Computed values

Task: estimate the HSE06 result for NbVP2 in Pmc2_1, #26.
Answer: calculated energy gap 0.00 eV

Q: What does DSH give for cubic zinc telluride ((111) biaxial strain, ε = +0.75%)?
A: The calculated energy gap is 2.35 eV.
In the lab, unstrained ZnTe (zincblende, F-43m) shows a band gap of 2.3 eV.

Task: estimate the r²SCAN+D3(BJ)-ATM+SOC result for CuAlTe2 (copper aluminium ditelluride) in Pm, #6.
Answer: calculated energy gap 0.99 eV
Experiment gives CuAlTe2 (I-42d) a band gap of 2.06 eV.

Task: estimate the HSE06 result for Li2SnO3 in Cmmm (+1.2% uniaxial strain along [100]).
Answer: calculated energy gap 4.12 eV

Task: estimate the r²SCAN+rVV10 result for Na3MnH6 in R-3 (-3.6% biaxial strain in the (11-20) plane, other dimensions held).
Answer: calculated energy gap 0.52 eV

Q: What does optPBE-vdW give for Ta4RhAu3 in I4/mmm?
A: The calculated energy gap is 0.00 eV.

Task: estimate the GW (G0W0@PBEsol) result for InBN2 in P-4m2 (at 3 GPa).
Answer: calculated energy gap 1.63 eV

Q: What does PBEsol give for RhCoNb10 in C2/m, #12 ((100) biaxial strain, ε = -3%)?
A: The calculated energy gap is 0.00 eV.

Task: estimate the DD-r²SCANH result for anatase (titanium(IV) oxide) (strained +1.5% in shear between [001] and [100]).
Answer: calculated energy gap 3.94 eV
Measurements on unstrained TiO2 (anatase, I41/amd) find a band gap of 3.29 eV.

Task: estimate the HSE06 result for Rh2Cd in Fd-3m, #227.
Answer: calculated energy gap 0.00 eV

Task: estimate the r2SCAN result for ZnRh2Ba2 in Immm, #71.
Answer: calculated energy gap 0.00 eV

Task: estimate the HSE06 result for GaMnSi in I4/mmm, #139 ((001) biaxial strain, ε = +2%).
Answer: calculated energy gap 0.00 eV

Q: What does DD-r²SCANH+SOC give for Mg4SeTe3 in R3m (on the lattice of Mg4STe3)?
A: The calculated energy gap is 3.40 eV.

Task: estimate the SG4 result for AuBa in P6_3/mmc, #194.
Answer: calculated energy gap 0.00 eV

Q: What does HSE06 give for BeCdSSe in Pmn2_1, #31?
A: The calculated energy gap is 3.00 eV.

Q: What does vdW-DF-cx give for RhLaGe in I4_1md, #109?
A: The calculated energy gap is 0.00 eV.